Computed values

| Compound | Symmetry | System | Theory | Remark | Result | lab value |
|---|---|---|---|---|---|---|
| HfS2 (hafnium(IV) sulfide) | Fd-3m | - | r²SCAN | - | Poisson's ratio (Voigt–Reuss–Hill average) 0.222; polycrystalline longitudinal sound velocity 4.019 km s⁻¹; transverse acoustic velocity vT in polycrystalline form 2.404 km s⁻¹; θD from elastic constants 278.6 K | - |
| Pt4Mo | I4/m | - | r²SCAN | - | average volume per atom 15.2 A^3/atom | - |
| RuLu2P | Amm2 | - | PET-OMAD-S (machine-learned potential) | doubtful: it relaxed to a cell whose proportions differ from the given one's by over 8% | polycrystalline shear modulus in the Voigt-Reuss-Hill approximation 40.77 GPa; Young's modulus E in the Hill approximation 107.7 GPa; Poisson's ratio (Voigt–Reuss–Hill average) 0.321; polycrystalline longitudinal sound velocity 3.826 km s⁻¹; transverse acoustic velocity vT in polycrystalline form 1.963 km s⁻¹; θD from elastic constants 245.7 K | - |
| FeMn2Pt2Ni4 | Immm | - | GGA-PBEsol | not the ground state | DOS within ~0.4 eV of EF 1.376 states/eV per atom; spin polarisation in the vicinity of the Fermi level 13.55 %; polycrystalline shear modulus in the Voigt-Reuss-Hill approximation 87.64 GPa; Young's modulus E in the Hill approximation 226.5 GPa; highest Γ-point phonon frequency of the simulation cell 261.6 cm-1; largest local magnetic moment (spin contribution) 2.873 μB | - |
| SnGeBi2S5 | R3m | - | rVV10 | - | average volume per atom 26.2 A^3/atom | - |
| NbLi3S3Te | R3m | -2% biaxial strain in the (0001) plane | GGA-PBEsol | - | static dielectric constant 4.6 | - |
| Zn3Cd2Se5 | R3m | - | r²SCAN | - | crystallographic density Dx 5.400 g cm⁻³; average nearest-neighbor distance 2.503 Å; lattice parameter a 4.121 Å; c-axis lattice parameter 51.17 Å; average distance from the Se site to its 4 nearest neighbors 2.538 Å | - |
| GaSc3O | Pm-3m | - | GGA-PBEsol | - | DOS within ~0.2 eV of EF 0.577 states/eV per atom; polycrystalline shear modulus in the Voigt-Reuss-Hill approximation 75.02 GPa; Young's modulus E in the Hill approximation 184.7 GPa; elastic tensor component C11 224.6 GPa; elastic tensor component C12 59.35 GPa; elastic tensor component C44 70.34 GPa | - |
| TeO3 (tellurium(VI) oxide) | Pnnm | - | PET-OMat-S+D3(BJ) (machine-learned potential) | - | average volume per atom 12.0 A^3/atom | TeO3 (R-3c): volume 11.27 Å³/atom (diffraction) |
| CuZn2 | P4/nmm | on the lattice of Ag2Cu | PET-MAD-S 1.6 (machine-learned potential) | - | min. optical phonon freq. at Γ (imag. as negative) 12.63 cm-1 | - |
| CdHgSSe | P6_3mc | - | r²SCAN | - | formation energy per atom -0.50 eV per atom | - |
| SnPo | F-43m | - | OFR2 | - | DOS within ~0.2 eV of EF 0.344 states/eV per atom; average band velocity magnitude at EF 4.425 10⁵ m/s | - |
| Sc2SeS | R3m | - | PET-OMAD-S (machine-learned potential) | - | polycrystalline shear modulus in the Voigt-Reuss-Hill approximation 56.97 GPa; Young's modulus E in the Hill approximation 142.8 GPa; elastic tensor component C11 158.2 GPa; elastic tensor component C12 48.32 GPa; elastic tensor component C13 70.52 GPa; elastic tensor component C33 180.4 GPa | - |
| Cu4Pt | I4/m | - | SCAN+rVV10 | doubtful: it includes the strain energy of another functional's geometry | formation energy per atom -0.13 eV per atom | - |
| CoMg | P4/mmm | - | SCAN | - | net magnetic moment μ 0.62 μB per atom | - |
| PdTiHf | P4/nmm | - | HSE | - | DOS within ~0.2 eV of EF 0.510 states/eV per atom; polycrystalline shear modulus in the Voigt-Reuss-Hill approximation 62.35 GPa; Young's modulus E in the Hill approximation 163.8 GPa; elastic tensor component C11 248.1 GPa; elastic tensor component C12 81.53 GPa; elastic tensor component C13 122.7 GPa | - |